Q: What does revTPSS give for InScZnO4 (space group R3m) (-2% biaxial strain in the (0001) plane)?
A: The computed band gap is 1.84 eV.

Q: What does HSE06 hybrid DFT give for post-perovskite magnesium metagermanate (space group Cmcm, no. 63)?
A: The computed band gap is 4.71 eV.
In experiments on MgGeO3 (Pbca), the optical gap is 5.68 eV (polycrystal, 295 K, diffuse reflectance).

Task: estimate the GGA-PBEsol result for SrAl2O4 (strontium aluminate) (space group P21/m, no. 11).
Answer: computed band gap 4.69 eV
Experimentally, SrAl2O4 (P21) has a band gap of 6.5 eV.

Q: What does HSE06 hybrid DFT give for Sc4TeSe5 (space group C2, no. 5) (+2.4% uniaxial strain along [100])?
A: The computed band gap is 1.73 eV.

Task: estimate the r2SCAN meta-GGA result for Al5SiTe4 (space group I4/m, no. 87) (on the lattice of Sc5SiTe4).
Answer: computed band gap 0.00 eV

Q: What does DD-RSH-CAM give for Mg3CdPbSeTe4 (space group Cm, no. 8)?
A: The computed band gap is 2.52 eV.

Task: estimate the SCAN0 result for Mg4Ge3Se5Te2 (space group R3m, no. 160).
Answer: computed band gap 1.68 eV

Q: What does r2SCAN meta-GGA give for VPd6In (space group P4/mmm, no. 123) (at 10 GPa)?
A: The computed band gap is 0.00 eV.

Q: What does r2SCAN meta-GGA give for Co9AgSn2 (space group P-3m1, no. 164)?
A: The computed band gap is 0.00 eV.

Task: estimate the HSE06 hybrid DFT result for Ce2Pt4ZnSn3 (space group P-4m2).
Answer: computed band gap 0.00 eV

Q: What does GGA-PBEsol give for Ti3HfCN3 (space group P4/mmm, no. 123) (+4.5% uniaxial strain along [110], other dimensions held)?
A: The computed band gap is 0.00 eV.

Task: estimate the r2SCAN+D3(BJ) result for C16H10ZnN4O2 (space group P-1, no. 2).
Answer: computed band gap 2.63 eV

Task: estimate the HSE06 hybrid DFT result for Cd6S5Te (space group R3) (at 3 GPa).
Answer: computed band gap 2.03 eV

Task: estimate the HSE06 hybrid DFT result for KMgCuSe2 (space group P2/c, no. 13) (on the lattice of KMgCuS2).
Answer: computed band gap 2.98 eV

Q: What does r2SCAN-L give for La6O6SeS2 (space group P-31m, no. 162)?
A: The computed band gap is 2.91 eV.

Q: What does r2SCAN meta-GGA give for Co2AgCuAl6 (space group P3m1, no. 156) (at 3 GPa)?
A: The computed band gap is 0.00 eV.

Task: estimate the GGA-PBEsol result for Mg2RhIn (space group Cmcm, no. 63) (+1.2% shear strain between [001] and [010]).
Answer: computed band gap 0.00 eV

Q: What does HSE06 hybrid DFT give for MnGe4S5 (space group I4, no. 79) (on the lattice of MnGe4Se5)?
A: The computed band gap is 1.46 eV.

Task: estimate the HSE06 hybrid DFT result for Mg3Hg3Se5Te (space group P3m1, no. 156).
Answer: computed band gap 0.24 eV

Q: What does HSE03 give for Pt2Al3 (space group P-3m1, no. 164) (+0.75% shear strain between [0001] and [1-100])?
A: The computed band gap is 0.00 eV.

Task: estimate the MS2 result for Sn4Ge3Si3 (space group Imm2) (-4.5% biaxial strain in the (001) plane).
Answer: computed band gap 0.00 eV

Task: estimate the HSE06 hybrid DFT result for LaSiBi2 (space group P4/mmm, no. 123).
Answer: computed band gap 0.00 eV

Q: What does PBEsol+DMFT give for Rh (space group Fm-3m)?
A: The computed band gap is 0.00 eV.
When it is measured, the band gap is 0 eV (a metal, no gap).

Q: What does DFT-LDA give for Sn2Ta2O7 (space group C2/m) (+2% biaxial strain in the (001) plane)?
A: The computed band gap is 1.85 eV.